BaFeF5 (P21/c): theory against experiment

Volume: calculated: r2SCAN+U 15.31 Å³/atom | measured: 15.30 Å³/atom (diffraction)